Simulation summary

At the r2SCAN level, Zr₃MoC₄ in I4/mmm, No. 139 (in the Ti₃MoC₄ lattice) shows an average distance from each atom to its closest neighbor of 2.154 angstrom and a Zr-site bond length averaged over the 6 nearest neighbours of 2.165 angstrom.
According to revTPSS, ordered AlTa₀.₅Nb₀.₅O₄ in Cm, No. 8 ((100) biaxial strain, ε = -3%) (remark: doubtful) has a conduction-band effective mass of 1.66 m0.
According to HSE06+D3(BJ), Pb₄H₆Cl₁₀Si₄ in P1̄, No. 2 (-1.2% uniaxial deformation along [100]) has a conduction-band effective mass of 0.94 m0.
According to MS2, Cs₂SiH₆ in Fm3̄m, No. 225 has a harmonic average of the effective mass of holes over crystal directions of 2.179 m0.
According to HSE06, TaNi3 in Pm-3m has an atomic volume of 12.1 Å^3/atom. Experiment gives TaNi3 (Pmmn) a volume of 12.34 Å³/atom (diffraction).
According to HSE06, NiCdF₆ in R3̄, No. 148 (+2% uniaxial deformation along [0001]) has an atomic volume of 13.0 Å^3/atom.
At the r2SCAN level, Ga₂B₅N₆P in R3m, No. 160 shows an atomic volume of 8.3 Å^3/atom.
According to PBEsol, L21 MnFe₂Si has an electronic density of states near the Fermi level (within about 0.2 eV) of 1.002 states/eV per atom, a Fermi velocity averaged over the Fermi surface of 1.350 10⁵ m/s, a spin polarisation near the Fermi level of 97.74 % and a highest spin moment of any atom of 2.373 μ_B.
At the HSE06 level, Ba₂Mg₂Sb₃ in C2/m, No. 12 (under uniaxial strain of +1% in the [001] direction, other dimensions fixed) shows a calculated bandgap of 0.76 eV.
At the PBEsol level, Fe₂Co₃ in P3m1, No. 156 (-1% uniaxial deformation along [0001]) shows an average transverse strain of 0.238 %.
At the r2SCAN level, MgNi₂B₂ in I4/mmm, No. 139 shows an electronic density of states near the Fermi level (within about 0.2 eV) of 0.516 states/eV per atom, a VRH shear modulus G of 93.68 GPa, a Young's modulus (Voigt–Reuss–Hill average) of 242.2 GPa, an elastic stiffness constant C11 of 274.8 GPa, an elastic stiffness constant C12 of 163.8 GPa and an elastic stiffness constant C13 of 135.6 GPa.
At the PBEsol+DMFT level, VPd₂Au in R3̄m, No. 166 shows a largest local d moment surviving at long times in the paramagnet of 0.753 μ_B, a maximum short-time (τ = 0) d-shell moment of 2.106 μ_B and a mass enhancement m*/m of 1.491.
At the HSE06 level, Pb₅CdSe₆ in P3̄m1, No. 164 (at 2 GPa) shows an atomic volume of 27.2 Å^3/atom.
At the SevenNet-0 (machine-learned potential) level, TlCu₂BiCl₆ in R3̄, No. 148 shows a VRH shear modulus G of 3.48 GPa, a Young's modulus (Voigt–Reuss–Hill average) of 9.89 GPa, an elastic stiffness constant C11 of 32.78 GPa, an elastic stiffness constant C12 of 23.22 GPa, an elastic stiffness constant C13 of 19.47 GPa and an elastic stiffness constant C33 of 17.79 GPa.
According to LDA, cubic CsPbBr3 in Pm-3m (-0.5% uniaxial strain along [110]) has a conduction-band effective mass of 0.17 m0.
At the SevenNet-l3i5 (machine-learned potential) level, Mg₆SnAl in P4/mmm, No. 123 shows a B_0 of 42 GPa.
At the N12 level, In₂B₃N₄As in Imm2, No. 44 ((001) biaxial strain, ε = +4.5%) (remark: doubtful: the k-mesh, or the interpolation on it, may be too coarse) shows an electronic density of states near the Fermi level (within about 0.2 eV) of 0.231 states/eV per atom.
According to MS1, ScAgCuAl in F4̄3m, No. 216 has an atomic volume of 16.2 Å^3/atom.
According to TM, La₃RhTe₂ in I4/mmm, No. 139 (in the La₃RhSe₂ lattice) has an electronic density of states near the Fermi level (within about 0.2 eV) of 0.854 states/eV per atom.
According to r2SCAN, Ba2Mg6In in P-3m1 has an E_f of -0.12 eV per atom.
According to LAK, AgCu in P4/mmm, No. 123 (remark: doubtful) has a Fermi velocity averaged over the Fermi surface of 12.60 10⁵ m/s.
According to LDA, LiPd₂ in Fd3̄m, No. 227 has an electronic density of states near the Fermi level (within about 0.2 eV) of 0.442 states/eV per atom, a VRH shear modulus G of 59.77 GPa, a Young's modulus (Voigt–Reuss–Hill average) of 154.7 GPa, an elastic stiffness constant C11 of 178.7 GPa, an elastic stiffness constant C12 of 98.49 GPa and an elastic stiffness constant C44 of 78.12 GPa.
At the r2SCAN level, Sr₂Bi₂S₇ in Imma, No. 74 (at 8 GPa) (remark: doubtful) shows an electronic density of states near the Fermi level (within about 0.4 eV) of 0.265 states/eV per atom.
At the optB88-vdW level, Ru₄Ga in I4/m, No. 87 (remark: doubtful: it includes the strain energy of another functional's geometry) shows an E_f of 0.05 eV per atom.